## KNaCa2Br6 (R3)
r2SCAN results
calculated smallest direct gap: 5.300 eV

## orthorhombic InS (Pnnm)
LDA results
calculated smallest direct gap: 1.509 eV
lab value: smallest direct gap = 2.45 eV (single crystal, 290 K, electroreflectance)

## wurtzite cadmium monoxide, initial space group Cmc21
HSE06 results
calculated smallest direct gap: 1.124 eV
lab value: CdO (Fm-3m): smallest direct gap = 2.35 eV (295 K)

## silver aluminium oxide (I-42d, no. 122)
HSE06 results
calculated smallest direct gap: 2.642 eV

## MgBeGe2P4 (I-4, no. 82), in the MgBeSi2P4 lattice
HSE06 results
calculated smallest direct gap: 1.856 eV

## potassium metatantalate (Pm-3m, no. 221), P4mm starting geometry
DSH results
calculated smallest direct gap: 4.915 eV
lab value: smallest direct gap = 4.35 eV (single crystal, spectroscopic ellipsometry)

## In2Al3AsSb4 (R3m, no. 160)
HISS results
calculated smallest direct gap: 0.741 eV
hole mass (harmonic mean over directions): 0.168 m_e

## SrBeAsH (P3m1, no. 156)
DSH results
calculated smallest direct gap: 3.193 eV

## ordered In0.8Ga0.2N (Immm, no. 71)
HISS results
calculated smallest direct gap: 1.811 eV
lab value: In0.8Ga0.2N (alloy, P63mc): band gap = 0.98 eV (film, 10 K, photoluminescence)

## Mg2Ge3S3Se2 (R-3m)
HSE06 results
calculated smallest direct gap: 1.152 eV

## GaAl2Sb3 (P3m1), at 8 GPa
PBEsol results
calculated smallest direct gap: 0.952 eV

## LuHTeSe (Pm, no. 6), in the YHTeSe lattice
HSE06+D3 results
calculated smallest direct gap: 2.291 eV

## Sr3AsSb (Pmmn, no. 59), in the Sr3AsBi lattice
HSE06 results
calculated smallest direct gap: 1.445 eV

## CdInAsS (R3m, no. 160), uniaxial [0001] strain of +0.75%
HSE06 results
calculated smallest direct gap: 0.839 eV
energy relative to the unstrained cell: 0.345 meV/atom
uniaxial stress, positive in tension: 0.647 GPa

## ScAl2N3 (I-4m2, no. 119), uniaxial [100] strain of -0.75%
RS-DDH results
calculated smallest direct gap: 3.855 eV

## rhombohedral double perovskite Ba2BiSbO6
vdW-DF results
calculated smallest direct gap: 2.008 eV

## Cs5H3F2 (C2/m), -1.2% biaxial strain in the (001) plane
PBE0-1/3 results
calculated smallest direct gap: 5.166 eV

## AgSiP (R3m, no. 160)
DD-r2SCANH results
calculated smallest direct gap: 1.653 eV

## CaSe3 (Pc, no. 7), in the BaSe3 lattice
HSE06 results
remark: doubtful: it relaxed to a cell whose proportions differ from the given one's by over 8%
calculated smallest direct gap: 1.641 eV

## Mg2ZnO3 (I4/mmm), +2.4% uniaxial strain along [110], other dimensions held
PBEsol+D3(BJ) results
calculated smallest direct gap: 3.182 eV

## K2LiGaF6 (Fm-3m, no. 225), in the K2LiAlF6 lattice
HSE06 results
calculated smallest direct gap: 9.227 eV

## HfSi2GeO8 (Cmmm, no. 65)
DD-RSH-CAM results
calculated smallest direct gap: 6.632 eV

## ScAs3Se4Te2 (Cm, no. 8), in the ScSb3Se4Te2 lattice
r2SCAN results
calculated smallest direct gap: 0.626 eV

## gallium mononitride, +3% (10-10) biaxial strain
mBJ results
calculated smallest direct gap: 2.638 eV
lab value: unstrained GaN (P63mc): band gap = 3.42 eV (direct)